First-principles data

Ga2TeSe [P-6m2], at 4 GPa / HSE06@PBE / computed smallest direct gap 1.029 eV; vs lab value: GaTe0.5Se0.5 (alloy, monoclinic, C2/m): band gap = 1.8 eV (nanostructure, photoluminescence)
CsAu3Se2 [P-3m1], -1.5% biaxial strain in the (10-10) plane / r²SCAN / computed smallest direct gap 2.286 eV
Al3GaO6 [Cm], -1.5% biaxial strain in the (010) plane / LDA / computed smallest direct gap 4.244 eV; vs lab value: Al3GaO6 (alloy, R-3c): band gap = 7.88 eV (film, XPS energy-loss onset)
rock-salt PbSe [Fm-3m] / HSE / computed smallest direct gap 0.633 eV; vs lab value: smallest direct gap = 0.29 eV (rocksalt, 300 K, direct)
w-BN [P63mc], at 4 GPa / GW (G₀W₀@PBE) / computed smallest direct gap 10.23 eV; vs lab value: BN (hexagonal (h-BN), P63/mmc): smallest direct gap = 6.45 eV (film, doped, 300 K, photocurrent excitation spectroscopy)
NaCl / GW (G₀W₀@PBE) / computed smallest direct gap 8.063 eV; vs lab value: band gap = 9.0 eV
marcasite-type FeP2 / PBEsol0 / computed smallest direct gap 2.502 eV
cubic Cs3Sb [Fm-3m], [110] axis strained by -3%, remaining dimensions unchanged / PBE+rVV10L / computed smallest direct gap 1.029 eV; vs lab value: unstrained Cs3Sb (alloy, Fd-3m): band gap = 1.6 eV (300 K)
HfSn3S8 [R-3m] / HSE06@PBE / computed smallest direct gap 1.604 eV
WMo3S7Se [P3m1], (0001) plane strained biaxially by -1% / HSE06@PBE / computed smallest direct gap 1.978 eV
Ga3PAsSb [Cm] / HSE / computed smallest direct gap 0.926 eV
ice VIII (H2O) [I4_1/amd] / HSE06@PBE / computed smallest direct gap 7.537 eV; vs lab value: H2O (ice, P63/mmc): optical gap = 7.4 eV (ultraviolet absorption edge)